Compound  Symmetry  System  Theory  Mean atomic volume [Å3/atom]  measured
Hg$_{3}$Cd$_{3}$SeTe$_{5}$  Cm, #8  -  PET-OMat-S (machine-learned potential)  35.6  -
Heusler InAg$_{2}$Li  Fm$\bar{3}$m, #225  -  CHGNet 0.3.0 (machine-learned potential)  18.4  volume = 17.72 Å³/atom (diffraction)
In$_{4}$Te$_{2}$SeS  P3m1, #156  biaxial ε$_{∥}$ = -3%, (0001) plane  r²SCAN+D3(BJ)  30.6  -
ScYAs$_{2}$  P4/mmm, #123  -  PBEsol  21.9  -
cubic perovskite strontium titanium oxide  -  biaxial ε$_{∥}$ = +4.5%, (001) plane  r²SCAN+rVV10  12.7  unstrained SrTiO3 (Pm-3m): volume = 11.85 Å³/atom (diffraction)
Zr$_{3}$C$_{2}$N  P6$_{3}$/mcm, #193  -  PET-OMat-S (machine-learned potential)  12.7  -
ZrWC$_{2}$  R$\bar{3}$m, #166  -  PBEsol  11.3  -
ytterbium(II) oxide (YbO)  Fm$\bar{3}$m, #225  -  LDA  12.7  volume = 14.35 Å³/atom (diffraction)